crystal, symmetry, system, theory, remark, result, observed
ordered NbS1.5Se0.5, -, "2D slab, +4.8% biaxial strain in its plane", LDA, -, N(E) within ~0.2 eV of E_F 0.861 states/eV per atom; elastic strain energy 58.80 meV per atom; avg. in-plane σ_2D (tension > 0) 5.880 N/m, -
SnSSe, -, 2D slab, HSE06@PBE, -, calculated energy band gap 1.63 eV, -
AuCuIn2Sn4 intermetallic, "P-3m1, trigonal", -2.4% biaxial strain in the (10-10) plane, PBE+D3, -, N(E) within ~0.2 eV of E_F 0.361 states/eV per atom, -
InGaAsSb, P3m1, +1.6% biaxial strain in the (10-10) plane, LDA, -, N(E) within ~0.2 eV of E_F 0.118 states/eV per atom; elastic strain energy 4.209 meV per atom; mean in-plane stress σ_∥ (positive = tensile) 1.607 GPa, -
Al2PN, "P-4m2, tetragonal", -, MACE-MPA-0 (machine-learned potential), -, C44 79.86 GPa, -
AlBNSb, "Cm, monoclinic", -0.75% uniaxial strain along [010], vdW-DF-cx, -, N(E) within ~0.2 eV of E_F 0.306 states/eV per atom, -
ordered Sn0.375Ge0.625, "Cm, monoclinic", -, r2SCAN, -, DOS at E_F 0.037 states/eV per atom, -
delafossite CuInO2, -, -, PBEsol, -, average volume per atom 13.6 Å³/atom, volume 13.60 Å³/atom (diffraction)
zirconium platinum sulfide ZrPtS4, "P3m1, trigonal", -, PBE, doubtful: it includes the strain energy of another functional's geometry, formation enthalpy -0.94 eV per atom, -
cesium yttrium fluoride CsYF4, "R-3m, rhombohedral", -, PBEsol, -, formation enthalpy -3.70 eV per atom, -
ordered Hf0.5Zr0.5N, "P-6m2, hexagonal", -, PET-OMat-S (machine-learned potential), -, frequency of the lowest Γ-point optical mode (negative values denote imaginary frequencies) 145.1 cm^-1, -
WSTe, -, 2D slab, PBEsol, doubtful, conduction band minimum below the vacuum level 3.73 eV, -
magnesium sulfide MgS2, "R-3m, rhombohedral", started as C2/m, revPBE+D4, -, calculated energy band gap 0.99 eV, -
Cu, -, -, PBE, -, average volume per atom 12.0 Å³/atom, volume 11.50 Å³/atom (diffraction)
HgSO4, "Pmn21, orthorhombic", on the lattice of CdSO4, PBE, -, calculated energy band gap 1.50 eV, "unstrained HgSO4 (Pmn21): band gap 4.13 eV (298 K, UV-Vis-NIR transmittance)"
tantalum niobium selenide TaNbSe5, "Cmcm, orthorhombic", -, PBEsol, -, N(E) within ~0.4 eV of E_F 0.531 states/eV per atom, -
yttrium gallium aluminum nitride YGa2Al3N6, "Cm, monoclinic", -, PBEsol, -, formation enthalpy -1.21 eV per atom, -
W2O3S3, "Cmm2, orthorhombic", -, rev-vdW-DF2, -, longest center-to-vertex distance in the O coordination polyhedron 1.914 Å, -
WMoN2, P-3m1, -, PET-OMat-S (machine-learned potential), -, C44 280.0 GPa, -
tantalum niobium vanadium oxide TaNb2VO10, "Pm, monoclinic", +0.75% uniaxial strain along [100], r2SCAN+D3(BJ), -, longest center-to-vertex distance in the Ta coordination polyhedron 2.165 Å; ⟨ε_⊥⟩ -0.332 %, -
ordered GaSe0.5S0.5, "P-6m2, hexagonal", -, LDA, -, calculated direct band gap 1.052 eV, -
TaMoS2Se2, "P3m1, trigonal", -1.5% biaxial strain in the (0001) plane, PBE+D3(BJ), -, lattice parameter along the a axis 3.241 Å; lattice parameter c 12.41 Å; crystal density 7.340 g/cc; mean nearest-neighbor separation 2.466 Å; minimum first-shell coordination distance d_min of Ta 2.438 Å; longest center-to-vertex distance in the Ta coordination polyhedron 2.575 Å, -
TaSiC2, "P3m1, trigonal", P3m1 order with 25% unlike pairs, PBE, -, lattice parameter along the a axis 3.236 Å; lattice parameter c 10.96 Å; crystal density 7.788 g/cc; mean nearest-neighbor separation 1.971 Å, -
HfVN2, Pmmm, -1.5% biaxial strain in the (001) plane, PBE, -, net spin moment 0.00 μB per atom, -